First-principles data

compound; symmetry; case; functional; remark; result; expt.
L21 InNi2U; -; (001) biaxial strain, ε = +3.6%; HISS; -; "density of states within about 0.2 eV of the Fermi level 0.697 states/eV per atom; mean Fermi velocity 3.611 10⁵ m/s; energy relative to the unstrained cell 29.03 meV/atom; mean in-plane stress, positive in tension 7.331 GPa"; -
MgCoPd2B; P4/mmm; -; DFT (PBEsol); without LO-TO splitting; top optical phonon 612 cm⁻¹; -
cubic AlHg7; Fm-3m; -; SG4; -; density of states within about 0.2 eV of the Fermi level 0.334 states/eV per atom; -
triclinic C7H3ClN2O2; P-1; -; r²SCAN+D3(BJ); -; volume 12 Å³ per atom; volume 12.91 Å³/atom (294 K, diffraction)
orthorhombic NiPdRh4; Amm2; -; MACE-MPA-0 (machine-learned potential); -; bulk modulus 223 GPa; -
orthorhombic Ni4Zr3Ge4; Immm; (001) biaxial strain, ε = +2.4%; DFT (PBEsol); -; "density of states within about 0.4 eV of the Fermi level 0.447 states/eV per atom; energy relative to the unstrained cell 16.71 meV/atom; mean in-plane stress, positive in tension 7.496 GPa"; -
orthorhombic ordered Sn0.1Si0.4Ge0.5; Imm2; -; MACE-MPA-0 (machine-learned potential); -; lowest optical phonon at the zone centre (negative if imaginary) 62.25 cm⁻¹; -
hexagonal TlY2CsS4; P-6m2; at the lattice parameters of CsY2TlSe4; HSE06 hybrid DFT; -; "mean distance to the nearest neighbour 3.003 Å; mean distance from the S site to its 3 nearest neighbours 2.826 Å"; -
tetragonal Al5IrCo4; P4/mmm; -; PBEsol+SOC; -; largest orbital moment on one atom, in size 0.010 μB; -
Ga8P7Sb; I-42m; +1.6% biaxial strain in the (001) plane; PET-OMAD-S (machine-learned potential); -; volume 21 Å³ per atom; -
monoclinic Nb2CaSe6; C2/m; -; r2SCAN meta-GGA; -; volume 28 Å³ per atom; -
Sn2HfGeO6; R3; -; HSE06 hybrid DFT; -; computed smallest direct gap 3.621 eV; -
TaHf7; I4/mmm; -; DFT (PBEsol); doubtful: the cells may differ in a second way, such as a distortion that only some of them made, so their differences needn't come from the stated change; energy of formation 0.1 eV per atom; -
InAl5As3P3; P3m1; at 6 GPa; CHGNet 0.3.0 (machine-learned potential); -; volume 21 Å³ per atom; -
Ag8Sn3; C2/m; -; HSE06 hybrid DFT; -; volume 19 Å³ per atom; -
orthorhombic AlCu2Rh2Ti3; Pmm2; (001) biaxial strain, ε = +2.4%; r2SCAN meta-GGA; -; volume 15 Å³ per atom; -
monoclinic Co6PtIrSi4; Pm; (001) biaxial strain, ε = +0.5%; PET-OMat-S (machine-learned potential); -; volume 12 Å³ per atom; -
MnRh5; Cmmm; -; LAK; doubtful: it includes the strain energy of another functional's geometry; energy of formation -0.1 eV per atom; -
orthorhombic GeSn3TeSe3; Imma; ordered, space group Imma, 50% unlike pairs; HSE06 hybrid DFT; -; computed band gap 0.0 eV; -
cubic CrF3; Pm-3m; -; DFT (PBEsol); -; net moment 0.8 μB per atom; -
rhombohedral BiInRb2I6; R3; -; LDA (VWN); -; computed band gap 1.2 eV; -
TiO2(B); C2/m; shear strain of +4.5% between the [001] and [010] directions; DFT-LDA; -; mean electron mass 1.92 electron masses; unstrained TiO2 (anatase, I41/amd): electron mass 1 m_e (approximate)
monoclinic Pt3TiS8; C2/m; -; rVV10; -; computed smallest direct gap 0.436 eV; -
CsAlAsH; P3m1; -; SCAN; -; volume 25 Å³ per atom; -
CuAlTe2; Pmn21; -; SG4; -; elastic Debye temperature 226.7 K; CuAlTe2 (chalcopyrite, I-42d): Debye temperature 303 K
trigonal Ga7InTe3Se5; P3m1; (0001) biaxial strain, ε = -1.5%; rev-vdW-DF2; -; volume 27 Å³ per atom; -
tetragonal In2CS; P-4m2; -; PET-OMat-S (machine-learned potential); -; energy of formation 0.2 eV per atom; -
cubic NiGe; P213; +1% [111] uniaxial strain; DFT (PBEsol); -; "energy relative to the unstrained cell 0.510 meV/atom; uniaxial stress, positive in tension 1.257 GPa"; -
orthorhombic ZnIr3La4; Pmm2; +3% [100] uniaxial strain; r2SCAN meta-GGA; -; "longest distance from La to its first shell of neighbours 3.386 Å; mean transverse strain -1.099 %"; -
antifluorite Mg2Si; -; +2.4% [111] uniaxial strain, lateral dimensions fixed; PBEsol+D3(BJ); doubtful: the gap is so narrow that the bands may be crossed or inverted; computed smallest direct gap 1.844 eV; unstrained Mg2Si (Fm-3m): smallest direct gap 2.17 eV (roughly, at 77 K, by reflectivity)
Ru5NiCu4; P3m1; -; v2-sregTM; -; net moment 0.1 μB per atom; -
tetragonal Ag2Pd5Te; I4mm; -2.4% [001] uniaxial strain; rSCAN; -; density of states within about 0.2 eV of the Fermi level 0.397 states/eV per atom; -